compound & space group & theory & volume [A^3/atom] & experiment \\
\hline
BCuSe2 & C2/m, No. 12 & r²SCAN & 18.6 & - \\
ZrPdSn & F-43m & HSE06 & 21.2 & volume = 21.05 Å³/atom (diffraction) \\
Ca2CdIBr5 & Cm & r2SCAN+D3(BJ) & 32.6 & - \\
PbGe5Si2 & Pmm2 & r²SCAN & 24.0 & - \\
IO2PbSb & P21/m, No. 11 & AM05 & 24.0 & - \\
F6K2LuNa & I4/m, No. 87 & HISS+SOC & 16.3 & - \\
CSSeTa2 & Cm, No. 8 & r2SCAN+rVV10 & 16.6 & - \\
Al2BiInP2 & Cm, No. 8 & PBEsol & 25.3 & - \\